Lattice constant a: theory against experiment

### SrAlGeH (P3m1)
| source | value | notes |
|---|---|---|
| r2SCAN | 4.24 Å | calculated |
| PBEsol | 4.231 Å | calculated |
| experiment | 4.244 Å | powder diffraction |

### GdTlS2 (R-3m)
| source | value | notes |
|---|---|---|
| PBEsol | 4.008 Å | calculated |
| experiment | 4.052 Å | polycrystal, X-ray diffraction |
| experiment | 4.1 Å | alpha-NaFeO2 type |
| experiment | 4.048 Å | diffraction |

### A15 Mo3Ga
| source | value | notes |
|---|---|---|
| LDA | 4.879 Å | calculated |
| HSE06 | 4.908 Å | calculated |
| revPBE+D3 | 4.888 Å | calculated |
| PBE | 4.964 Å | calculated |
| r2SCAN+rVV10 | 4.927 Å | calculated |
| experiment | 4.943 Å | β-W type |
| experiment | 4.938 Å | 35 K, diffraction |

### rock-salt SnS
| source | value | notes |
|---|---|---|
| LDA | 5.69 Å | calculated |
| PBEsol | 5.739 Å | calculated |
| PBE | 5.843 Å | calculated |
| r2SCAN | 5.81 Å | calculated |
| r2SCAN+rVV10 | 5.78 Å | calculated |
| experiment | 5.8 Å | NaCl type, 298 K |